Computed values

[r2SCAN+SOC] AuInTe2 in P1, triclinic: average volume per atom = 33 Å³/atom
[GAM] CdI2-type VI2 in P-3m1, trigonal, [1-100] axis strained uniaxially by -3%: net magnetic moment μ = 1.0 μ_B/atom
[HSE06+D3(BJ)] Mo2SSe2Te in R3m, rhombohedral, +2.4% (0001) biaxial strain, out-of-plane dimension fixed: calculated E_gap = 0.4 eV
[PBEsol] In2Ga3AlAs6 in P3m1, trigonal: softest optical mode frequency at q = 0 (negative if unstable) = 31.54 cm^-1, κ_l,avg (300 K) = 14.33 W/m·K, in-plane (⊥ c) lattice thermal conductivity at room temperature = 16.68 W/m·K, average lattice thermal conductivity of the isotopically pure crystal at room temperature = 14.42 W/m·K
[r²SCAN] CdSiP2 in I-42d, -1% biaxial strain in the (001) plane: softest optical mode frequency at q = 0 (negative if unstable) = 69.32 cm^-1, κ_l,avg (300 K) = 14.22 W/m·K, in-plane (⊥ c) lattice thermal conductivity at room temperature = 14.49 W/m·K, lattice thermal conductivity in the c direction at room temperature = 13.69 W/m·K, average lattice thermal conductivity of the isotopically pure crystal at room temperature = 14.68 W/m·K; vs expt.: unstrained CdSiP2 (I-42d): thermal conductivity 13.6 W/(m K) (295 K); unstrained CdSiP2 (chalcopyrite, I-42d): thermal conductivity 13.6 W/(m K) (single crystal)
[r²SCAN] R-Nb2O5 in C2/m, monoclinic, [010] axis strained uniaxially by +2%: lattice parameter a = 12.77 Å, b-axis lattice constant = 3.899 Å, unit-cell edge length c = 3.978 Å, theoretical density = 4.458 g/cc, mean nearest-neighbor separation = 1.862 Å, minimum first-shell distance around Nb = 1.774 Å; vs expt.: unstrained Nb2O5 (phase not stated): density 4.47 g/cm³ (theoretical (fully dense))
[PBEsol] RuCo4Al5 in P4/mmm, tetragonal: bulk modulus B = 198 GPa
[r²SCAN] NiZn5 in R32, rhombohedral: softest optical mode frequency at q = 0 (negative if unstable) = 105.5 cm^-1
[HSE06] Ti4Pt in R-3m: formation energy = -0.5 eV atom⁻¹
[WC] W2Re in Cmmm, orthorhombic: electronic density of states near the Fermi level (within about 0.2 eV) = 0.729 states/eV per atom
[r²SCAN] Mo2RuCu in Fm-3m, cubic: softest optical mode frequency at q = 0 (negative if unstable) = -127.6 cm^-1
[HSE03] TaAl5 in Amm2, orthorhombic: average volume per atom = 16 Å³/atom
[HSE06] CaLaPdZn2 in Imm2, +1.2% biaxial strain in the (100) plane: electronic density of states near the Fermi level (within about 0.2 eV) = 0.618 states/eV per atom, E_strain = 1.779 meV per atom, average in-plane stress (tensile positive) = 0.996 GPa
[HISS] Ga5SbAs4 in I-4m2, tetragonal: m_e* = 0.08 m₀
[PBEsol] CdAlPSe in R3m, rhombohedral: softest optical mode frequency at q = 0 (negative if unstable) = 60.02 cm^-1
[PET-OMat-S (machine-learned potential)] Sr2Zn2GeSn in P-6m2: formation energy = -0.5 eV atom⁻¹